Crystal	Symmetry	System	Theory	Remark	Atomic volume [Å^3/atom]	experimental value
Cd2Hg3ZnS6 (cadmium mercury zinc sulfide)	P3m1, trigonal	-	B1WC	-	24.0	-
TaW2Mo3	I4/mmm	-	PBEsol	-	15.8	-
TaMo3Ir2Co2	Fmm2	-	HSE06	-	13.9	-
gamma-GaSe	R3m, rhombohedral	+1% uniaxial strain along [11-20]	SevenNet-l3i5+D3(BJ) (machine-learned potential)	-	24.7	unstrained GaSe (P63/mmc): volume 24.13 Å³/atom (diffraction)
RuPt2PdSi4 (ruthenium platinum palladium silicide)	Pm, monoclinic	-	r2SCAN	-	14.7	-
Nb2CoIrNi8 intermetallic	P-4m2, tetragonal	+0.8% uniaxial strain along [100]	PET-OMat-S (machine-learned potential)	-	12.2	-
V2Ir3Cd intermetallic	P4/mmm, tetragonal	-	r2SCAN	-	14.8	-
NbVF6 (niobium vanadium fluoride)	Fm-3m, cubic	-	MS0	not the ground state	16.3	-
SrPdCoAl5 intermetallic	Imm2, orthorhombic	-	r2SCAN+rVV10	-	18.0	-
BaCrS2 (barium chromium sulfide)	P4/nmm, tetragonal	-1.5% biaxial strain in the (001) plane	MACE-MPA-0 (machine-learned potential)	-	24.1	-
C4Se6	P21/c, monoclinic	at 4 GPa	rVV10	-	19.2	-
Sc4Ru3Pd	P4/mmm	-	GAM	-	17.2	-
MgSnPSb	I212121, orthorhombic	-	r2SCAN	-	29.4	-
PdTaF6 (palladium tantalum fluoride)	C2/m, monoclinic	-	r2SCAN+rVV10	-	14.3	-
HfAl3C3Si	R3m, rhombohedral	-	PBEsol	-	12.1	-
Zr4SiN5	R-3m, rhombohedral	at 4 GPa	CHGNet 0.3.0 (machine-learned potential)	-	11.2	-
pyrite-type NiF2	-	-	PBEsol	-	9.9	NiF2 (P42/mnm): volume 11.11 Å³/atom (diffraction)
ZrVPd2Si4	Pmmm	-	r2SCAN	-	14.5	-
Zr3MnAl3Si2 (zirconium manganese aluminum silicide)	P-62m, hexagonal	-	PBEsol	-	16.3	-
Cd3Hg3SSe5	P3m1, trigonal	-	M06-SX	-	28.5	-
Sr2Au6Ge (strontium gold germanide)	Fm-3m, cubic	-	r2SCAN	-	22.5	-
SnPt4S10	C2/m	at 6 GPa	rev-vdW-DF2	-	17.2	-
Pd3Ag intermetallic	Cmmm, orthorhombic	-	EAM (force field)	-	15.2	-
CsLuO2 (cesium lutetium oxide)	R-3m, rhombohedral	-	MACE-MPA-0 (machine-learned potential)	-	17.9	-